{"compound": "ordered W0.5Mo0.5SSe", "space_group": "P3m1", "system": "under biaxial strain of -3.6% in the (0001) plane", "method": "GLLB-SC", "calculated band gap [eV]": 0.43, "measured": "W0.5Mo0.5SSe (alloy, P63/mmc): optical gap = 1.74 eV (nanostructure, UV-Vis absorbance)"}